Crystal; Symmetry; System; Functional; Remark; Result; measured
AlB2-type manganese diboride; -; +1.5% [1-100] uniaxial strain; HSE06; -; volume 8.4 Å³/atom; unstrained MnB2 (P6/mmm): volume 7.93 Å³/atom (diffraction)
Rb2AuAgSe2; C2/m, no. 12; -; r²SCAN; -; "lowest optical phonon at the zone centre (negative if imaginary) 20.99 cm⁻¹; mean electronic relative permittivity 4.219; long-wavelength refractive index (mean over directions) 2.054"; -
Sn3C; P63mc; -; HSE06; -; volume 24.0 Å³/atom; -
BeZn3S4; I-42m, no. 121; -; r²SCAN; -; mean electron effective mass 0.24 m_e; -
CaVO2H; P4/mmm, no. 123; -; BLYP; "not the ground state; doubtful"; density of states within about 0.2 eV of the Fermi level 0.451 states/eV per atom; -
TaNi2Cu; Pmmm, no. 47; with the lattice vectors of TaPt2Cu; PBEsol; without LO-TO splitting; highest zone-center phonon frequency 154 cm-1; -
V2Ru; P4/mmm, no. 123; -; GAM; -; bulk modulus 220 GPa; -
Ta2AgPdAl2; C2/m, no. 12; -; r²SCAN; -; volume 15.9 Å³/atom; -
Sc2RuPd; P4/mmm, no. 123; with the lattice vectors of Sc2RuNi; AM05; doubtful; mean Fermi velocity 4.777 10⁵ m/s; -
MoN2F4; P-1; at 2 GPa; r2SCAN+rVV10; -; volume 14.0 Å³/atom; -
W3Ta2C5; P-6m2, no. 187; -; HSE06; -; volume 10.7 Å³/atom; -
wurtzite InP; P63mc; -1.6% biaxial strain in the (11-20) plane; DSH; -; calculated smallest direct gap 1.530 eV; InP (P63mc): band gap 1.42 eV (nanostructure, 300 K, photoluminescence)
Ge2As2Te5; P-3m1; -; r2SCAN+rVV10; -; "lattice constant a 4.113 Å; lattice constant c 16.86 Å; density 6.273 g/cm³; mean distance to the nearest neighbour 2.886 Å; shortest distance from As to its first shell of neighbours 2.828 Å; longest distance from As to its first shell of neighbours 3.016 Å"; a = 4.084, c = 17.01 Å (trigonal), density 6.3 g/cm³ (trigonal, X-ray density)
Mo2TiS3Se3; P3m1, no. 156; -; rVV10; -; "density of states within about 0.2 eV of the Fermi level 0.461 states/eV per atom; shear modulus (Hill average) 28.81 GPa; Young's modulus (Hill average) 71.44 GPa; elastic constant C11 132.2 GPa; elastic constant C12 17.88 GPa; elastic constant C13 25.05 GPa"; -
Heusler MnPd2In; -; -; LDA; -; calculated band gap 0.00 eV; -
Al2InP3; P6322, no. 182; -; r²SCAN; -; "density 4.061 g/cm³; mean distance to the nearest neighbour 2.579 Å; lattice constant a 6.405 Å; lattice constant c 6.023 Å; mean distance from Al to its 6 nearest neighbours 2.596 Å; mean distance from In to its 6 nearest neighbours 2.648 Å"; -
Yb2AgRu3Si4; C222, no. 21; -; r²SCAN; -; "density of states within about 0.4 eV of the Fermi level 2.344 states/eV per atom; highest zone-centre vibration of the computed cell 427.1 cm⁻¹; energy of mixing from YbRu2Si2 and YbAg2Si2 in the I4/mmm structure 22.93 meV/atom"; -
Ba2NaO3; Immm, no. 71; -; GAM; -; formation energy -1.65 eV/atom; -
Y4Ti4Pb3Ge; I4mm; -; PBEsol; -; "density of states within about 0.4 eV of the Fermi level 1.080 states/eV per atom; spin polarisation near the Fermi level -4.86 %; largest spin moment on one atom 0.262 μB"; -
Ba4SbP; P4/mmm; -; MACE-MPA-0 (machine-learned potential); -; lowest optical phonon at the zone centre (negative if imaginary) 43.69 cm⁻¹; -
Ti3ZnAlIn; I4/mmm, no. 139; -; LDA; -; volume 15.8 Å³/atom; -
ordered Sn0.5Si0.5O2; I-4, no. 82; -; MACE-MPA-0 (machine-learned potential); -; formation energy -2.22 eV/atom; -
rhombohedral Bi2Te3; R-3m; -3.6% uniaxial strain along [1-100]; HSE06+D3; -; volume 34.1 Å³/atom; unstrained Bi2Te3 (R-3m): volume 33.87 Å³/atom (diffraction)
ordered Cd0.25Hg0.25Zn0.5Se; P-42m, no. 111; -; Stillinger-Weber (force field); -; lowest optical phonon at the zone centre (negative if imaginary) 81.65 cm⁻¹; -
Hg4Se3S; Amm2; at 4 GPa; PBEsol; -; volume 27.4 Å³/atom; -
MoCoRh5Ga; Pmmm, no. 47; -; HSE06; -; volume 13.3 Å³/atom; -
brownmillerite Sr2In2O5; Ima2, no. 46; -1% [001] uniaxial strain; mBJ; -; calculated band gap 2.67 eV; -
FePt3B2; Fmm2, no. 42; with the lattice vectors of FeNi3B2; r²SCAN; without LO-TO splitting; highest zone-center phonon frequency 723 cm-1; -
MgAlIn2; F222, no. 22; -; r2SCAN+rVV10+SOC; -; volume 21.6 Å³/atom; -
LaZrTaO6; P-31c, no. 163; -; HSE06; -; calculated smallest direct gap 5.922 eV; -
antimony(III) sulfide (Sb2S3); P-3m1, no. 164; -; PET-OMat-S+D3(BJ) (machine-learned potential); -; volume 24.1 Å³/atom; Sb2S3 (Pnma): volume 24.33 Å³/atom (225 K, diffraction)
La2MgZnN; P4/mmm, no. 123; 1.5 GPa; PBEsol; -; volume 21.5 Å³/atom; -